Calculated properties

BaCa$_2$MgO (barium calcium magnesium oxide) (space group P4/mmm, tetragonal) / RPA@r²SCAN (remark: doubtful: it includes the strain energy of another functional's geometry) / E$_{form}$: -1.14 eV atom⁻¹
intermetallic BaCu$_2$Ga (space group R-3m, rhombohedral) / DFT (PBEsol) / bulk resistivity at room temperature: 23.6 μΩ-cm
Li2CdPbBr6 (space group R3) / optB88-vdW / θ$_D$ from elastic constants: 154.2 K
CaLa$_2$Se$_4$ (calcium lanthanum selenide) (space group Fd-3m, cubic) / DFT (r2SCAN) (remark: doubtful) / hole effective mass (harmonic mean over directions): 1.014 mₑ
Zn$_2$Cd$_2$SSe$_3$ (space group Amm2, orthorhombic) / hybrid DFT (HSE06) (remark: without LO-TO splitting) / top zone-centre optical mode: 267 cm⁻¹
intermetallic Pt$_2$Rh$_3$Au$_4$ (space group Fmm2, orthorhombic) / DFT (PBEsol) / spin polarisation near the Fermi level: -10.80 % / Hill shear modulus: 61.89 GPa / Hill Young's modulus E$_H$: 169.9 GPa / Γ-point frequency of the computational cell's topmost phonon branch: 188.4 cm⁻¹ / largest atomic spin magnetic moment: 0.513 μ_B / mixing energy relative to Pt$_5$Au$_4$ and Rh$_5$Au$_4$ in the I4/mmm structure: 5.250 meV atom⁻¹
Tl$_2$FBr (space group R-3m, rhombohedral), on the lattice of Cs2FBr / DFT (PBEsol) / calculated VBM–CBM gap: 2.23 eV
In3AlP4 (space group I-42m), on the lattice of In3AlAs4 / DD-RSH-CAM / calculated minimum direct band gap: 1.218 eV [experiment: In3AlP4 (alloy, P63mc): band gap 2.05 eV (nanostructure, 300 K, cathodoluminescence)]
IrAsTe (space group Pmn2$_1$, orthorhombic), +1% biaxial strain in the (100) plane / SCAN+rVV10 / strain energy: 3.820 meV atom⁻¹ / ⟨σ$_∥$⟩ (tension positive): 3.047 GPa
intermetallic MnRh$_2$Al$_3$ (space group P4/mmm, tetragonal), +1.5% biaxial strain in the (001) plane / DFT (r2SCAN) / lattice strain perpendicular to the (001) planes: -1.724 %
AgAcOS (space group P4/nmm, tetragonal), on the lattice of AcAgOSe / CAM-B3LYP / calculated minimum direct band gap: 4.722 eV
Mg$_2$Pd$_3$Sb (magnesium palladium antimonide) (space group P-3m1, trigonal), +1.2% biaxial strain in the (0001) plane / vdW-DF (remark: doubtful) / strain energy: 2.915 meV atom⁻¹
K$_6$Cd$_3$O (potassium cadmium oxide) (space group C2/m, monoclinic) / HSE03 / volume per atom: 40.6 Å^3/atom
ZnCaC$_2$N$_4$ (space group R-3m, rhombohedral), 1 + 1 superlattice / DFT (PBEsol) / E$_{form}$: -0.45 eV atom⁻¹
HfCdCu$_2$Se$_2$Te$_2$ (space group Fmm2, orthorhombic) / DFT (r2SCAN) / volume per atom: 27.1 Å^3/atom
Sc$_5$Nb$_2$O$_{12}$ (scandium niobium oxide) (space group C2/m, monoclinic), on the lattice of La5Nb2O12 / DFT (r2SCAN) (remark: without LO-TO splitting) / top zone-centre optical mode: 701 cm⁻¹
MgZn$_3$O$_4$ (magnesium zinc oxide) (space group Pmmm, orthorhombic) / MACE-MPA-0 (machine-learned potential) / volume per atom: 10.1 Å^3/atom
intermetallic PtRuAl$_2$ (space group Fm-3m, cubic) / DFT (r2SCAN) / bulk modulus: 223 GPa
CdLa$_3$O (cadmium lanthanum oxide) (space group Pm-3m, cubic) / vdW-DF2 / softest optical mode frequency at q = 0 (negative if unstable): 74.45 cm⁻¹
intermetallic Pt$_3$Au (space group P-6m2, hexagonal) / DFT (LDA) / volume per atom: 15.3 Å^3/atom
Sc$_2$SSe$_2$ (space group Immm, orthorhombic) / DFT (PBEsol) / calculated minimum direct band gap: 0.872 eV
intermetallic V$_2$MoMn (space group P4/mmm, tetragonal) / DFT (r2SCAN) / volume per atom: 13.0 Å^3/atom
β-Nb2N (space group P-31m) / rSCAN (remark: doubtful: it includes the strain energy of another functional's geometry) / E$_{form}$: -1.10 eV atom⁻¹ [experiment: formation enthalpy -255.6 kJ/mol (298.15 K, combustion bomb calorimetry)]
Cu2CdSnS2Se2 (space group C2), +0.75% biaxial strain in the (001) plane / r²SCAN+rVV10 / strain energy: 0.658 meV atom⁻¹ / ⟨σ$_∥$⟩ (tension positive): 0.627 GPa